vdW-DF2 gives matlockite-type BiBrO a ΔH_f of -1.23 eV/atom. In the lab, it shows a formation enthalpy of -297 kJ/mol.

r2SCANh predicts that livingstonite (HgS₈Sb₄) has a ΔH_f of -0.28 eV/atom.

BLYP predicts that rock-salt BrRb has a static k value of 6.0. Experiment gives it a static permittivity of 4.83 (300 K).

BEEF-vdW, with its ensemble's spread gives γ-tungsten oxide (O₄₉W₁₈) a ΔH_f of -2.12 eV/atom. In the lab, it shows a formation enthalpy of -13800 kJ/mol (monoclinic).

hybrid DFT (HSE06) gives filled skutterudite Fe₄LaSb₁₂ a unit-cell edge length a of 9.257 Å. Experimentally, it has a = 9.139 Å (filled skutterudite).

LAK predicts that inverse spinel In₂MgS₄ in Imma has a volume per atom of 22.7 Å3/atom. In experiments on In2MgS4 (Fd-3m), the volume is 21.80 Å³/atom (diffraction).

HSEsol gives Ca₂O₇Si₂Zn in P4̄2₁m a ΔH_f of -2.94 eV/atom.

optB88-vdW predicts that S₃Ti in P2₁/m has a ΔH_f of -1.10 eV/atom.